First-principles data

crystal  space group  functional  calculated band gap [eV]  measured
layered α-LiAlO$_2$  -  HSE  8.42  -
KLaCr$_2$O$_8$  P2$_1$/c  r²SCANh  3.86  -
Ba2Y(BO3)2Cl  P21/m  HSE  5.81  -
La20Ag3AuS32  I-4  DD-r²SCANH with spin-orbit coupling  2.23  -
CaTaO$_2$N  Pmc2$_1$  HSE  2.68  CaTaO2N (alloy, Pnma): band gap = 2.44 eV
Ti15MoS32  R-3m  r²SCANh  0.29  -
AgCd$_2$GaS$_4$  I-42m  HSE  2.09  AgCd2GaS4 (orthorhombic): optical gap = 2.15 eV (300 K, n-type)
NaInSi$_2$O$_6$ pyroxene  -  HSE  5.59  -
Ti$_2$Mn$_4$Al$_3$  P-3m1  r²SCAN  0.00  -
Y$_2$RuO$_6$  P2$_1$/c  HSE  1.22  -
PbHgS  P2$_1$/m  HSE  0.50  -
Ta$_2$Ni$_3$Ga  P6$_3$/mmc  r²SCAN+rVV10  0.00  -